| Crystal | Symmetry | Case | Functional | Remark | Result | measured |
|---|---|---|---|---|---|---|
| NiSb | F-43m | - | WC | - | calculated VBM–CBM gap 0.00 eV | - |
| LuEuCl6 | P-6 | - | PBE | - | magnetic moment per atom 0.75 Bohr magnetons per atom | - |
| SnSi3O8 | C2 | on the lattice of GeSi3O8 | HSE03 | - | calculated VBM–CBM gap 5.00 eV | - |
| FeLiSbO4 | Pnma | - | PET-OMat-S (machine-learned potential) | not the ground state | softest optical mode frequency at q = 0 (negative if unstable) -149.4 cm^-1 | - |
| GeSi3O8 | P3 | +1.2% biaxial strain in the (0001) plane | rigid-ion Morse (force field) | - | cell volume per atom 17.9 Å³/atom | - |
| PtLi | P-6m2 | - | CHGNet 0.3.0 (machine-learned potential) | - | cell volume per atom 14.1 Å³/atom | volume 13.62 Å³/atom (diffraction) |
| ordered WSe1.75Te0.25 | P3m1 | (0001) plane strained biaxially by -4.5% | PBE | - | electron effective mass m* 0.36 m_0 | - |
| ordered Ta0.25Nb0.75O2 | Cmmm | ε_[001] = -0.5%, uniaxial | r²SCAN | - | cell volume per atom 11.8 Å³/atom | - |
| Al2PAs | R3m | - | GW (G0W0@PBEsol) | - | calculated smallest direct gap 2.918 eV | - |
| TiWS3Se | P3m1 | at p = 6 GPa | PBEsol | - | density of states within about 0.2 eV of the Fermi energy 0.288 states/eV per atom | - |
| ZrAl2CaO6 | R32 | - | PBE | - | calculated VBM–CBM gap 3.73 eV | - |
| HfZrTi2O8 | Pmm2 | +3.6% uniaxial strain along [001] | MACE-MPA-0+D3(BJ) (machine-learned potential) | - | softest optical mode frequency at q = 0 (negative if unstable) -115.2 cm^-1 | - |
| ordered Cd0.5Zn0.5Se | R3m | - | Stillinger-Weber (force field) | without LO-TO splitting | highest-frequency Γ mode without LO–TO splitting 318 cm^-1 | - |
| ordered Mg0.5Zn0.5O | P4/mmm | (001) plane strained biaxially by +3% | PBEsol | - | lattice strain Δd/d0 of the (001) planes -2.372 % | - |
| rutile VO2 | - | (001) plane strained biaxially by -2% | PBEsol | - | magnetic moment per atom 0.33 Bohr magnetons per atom | - |
| SnRu2PbO6 | P4/mmm | - | PBE | - | ρ 8.241 g/cc; mean NN distance 2.148 Å; a-axis lattice constant 3.976 Å; unit-cell parameter c 7.952 Å; mean distance d_avg of the 6 nearest atoms from the Ru site 1.988 Å | - |
| Sc3Ge2Cl | P-3m1 | - | PBEsol | without LO-TO splitting | highest-frequency Γ mode without LO–TO splitting 271 cm^-1 | - |
| o-RuZrP | - | +1% strain along [001], no Poisson relaxation | PBE | - | density of states within about 0.4 eV of the Fermi energy 0.566 states/eV per atom | - |
| ordered Ta0.5Nb0.5P | Cm | - | PBE | doubtful: it includes the strain energy of another functional's geometry | ΔE relative to the Pmm2 configuration 0.096 meV atom⁻¹ | - |
| NbZrHf2O8 | C222 | - | r²SCAN | - | ρ 6.708 g/cc; mean NN distance 2.043 Å; a-axis lattice constant 5.652 Å; lattice parameter b 10.39 Å; unit-cell parameter c 5.642 Å; mean distance d_avg of the 6 nearest atoms from the Nb site 2.043 Å | - |
| SnZrSe3Te | - | two-dimensional (2D) nanosheet, +1.5% equibiaxial in-plane strain | PBE | - | calculated VBM–CBM gap 0.00 eV | - |
| ordered Mo0.5W0.5O3 | P4mm | ε_[100] = -1.5%, uniaxial | PBE | - | cell volume per atom 14.3 Å³/atom | - |
| Cd2PCl | R3m | (0001) plane strained biaxially by +0.8% | vdW-DF-cx | - | cell volume per atom 28.0 Å³/atom | - |
| Al2Se2Te | R3m | - | vdW-DF-cx | - | density of states within about 0.2 eV of the Fermi energy 0.200 states/eV per atom | - |
| ordered In0.5Ga0.5Te | I4/mcm | under a pressure of 4 GPa, starting symmetry I4/mcm | r²SCAN | - | ρ 6.678 g/cc; mean NN distance 2.800 Å; min. NN distance for Ga 2.628 Å | - |
| SnGeSi2O8 | Cmm2 | (001) plane strained biaxially by -1% | LAK | - | electron effective mass m* 0.34 m_0 | - |
| Ti | Fm-3m | - | SevenNet-l3i5 (machine-learned potential) | - | cell volume per atom 17.3 Å³/atom | Ti (P63/mmc): volume 17.66 Å³/atom (diffraction) |
| Te | P3221 | at p = 4 GPa | PET-OMAD-S (machine-learned potential) | doubtful | enthalpy relative to the Pm-3m phase -1.29 meV atom⁻¹ | - |
| FeBaF4 | Cmc21 | - | PBE+U | - | ΔHf -3.41 eV per atom | - |
| AlInO3 | R3 | in the ScAlO3 lattice | PBE | - | calculated smallest direct gap 2.899 eV | - |
| Ca3SnBr8 | P3m1 | - | rev-vdW-DF2 | - | electron effective mass m* 0.50 m_0 | - |
| ordered In0.5Ga0.5S | R3m | in the InGaSe2 lattice | PET-OMAD-S+D3(BJ) (machine-learned potential) | - | elastic modulus C11 64.79 GPa; elastic modulus C12 13.36 GPa; elastic modulus C13 -1.29 GPa; elastic modulus C33 -3.73 GPa; elastic modulus C44 7.81 GPa | - |